crystal	space group	system	theory	remark	result	experimental value
Fe3Pt7	C2/m	-	r2SCAN	-	theoretical density 17.46 g/cm³; E_compound − E_competing phases 40 meV/atom; cohesive energy of the solid 5.64 eV/atom; density of states at the Fermi energy 0.54 per eV per atom	-
zinc-blende carborundum	-	nickel substituting for silicon	r²SCAN, against HSE06's band edges	-	depth of the donor charge transition level from the CBM 1.32 eV; acceptor ionisation energy (EA − EV) 1.36 eV; depth of the defect's deepest level from the nearer band edge 0.91 eV	-
Ba3Lu2O6	I4/mmm	-	an optimally tuned hybrid (PBE-based, with a spin-orbit correction)	-	excess of the minimum direct energy gap over Eg as predicted by the optimally tuned hybrid 0.00 eV	-
Al2Se4Sr	Cccm	-	an estimate of Ce³⁺'s light (r²SCAN+U ΔSCF and a learned potential's force constants)	-	Ce(III) luminescence Stokes shift (est.) 0.04 eV; predicted full width at half maximum of each of the two Ce³⁺ emission sub-bands at 300 K 79 meV	-
Co2Lu3Si3	Cmcm	-	r2SCAN	-	theoretical density 8.92 g/cm³; E_compound − E_competing phases -7 meV/atom; cohesive energy of the solid 5.32 eV/atom; density of states at the Fermi energy 0.34 per eV per atom	-
Ca2IrO6Rh	C2/m	-	r2SCAN	-	theoretical density 6.98 g/cm³; cohesive energy of the solid 5.30 eV/atom	-
Cd3SeTe2	Imm2	-	r²SCAN+rVV10	-	shear modulus 14 GPa; Young's modulus 38 GPa	-
K6Zn4O6(O2)	P-1	-	HSE06	-	calculated smallest direct band-gap energy Eg,dir 3.19 eV	-
Ac2O3	Ia-3	-	r2SCAN	-	magnetic moment 0.00 μ_B/atom	-
ErFe2Si2	I4/mmm	(103) surface	r2SCAN	-	workfunction 3.99 eV	-
niobium(IV) selenide	P63/mmc	-	vdW-DF-cx	-	theoretical density 6.63 g/cm³; E_compound − E_competing phases -30 meV/atom; density of states at the Fermi energy 0.90 per eV per atom	density = 6.28 g/cm³
Tm2S3	P21/m	-	HSE06	4f levels left out	calculated band gap 1.98 eV	Tm2S3 (cubic): band gap = 2.43 eV
dilithium diselenide	P-1	-	r2SCAN	-	mean atomic volume 21.1 Å3/atom	-
Ni4B3	C2/c	(110) surface, no spin	r2SCAN	-	workfunction 4.99 eV	-
Ruddlesden-Popper Al2La2O7Sr	-	-	r2SCAN	-	theoretical density 6.09 g/cm³; cohesive energy of the solid 6.57 eV/atom	-
Pr6Zn5	Immm	-	r2SCAN	-	theoretical density 6.54 g/cm³; E_compound − E_competing phases 43 meV/atom; density of states at the Fermi energy 1.00 per eV per atom	-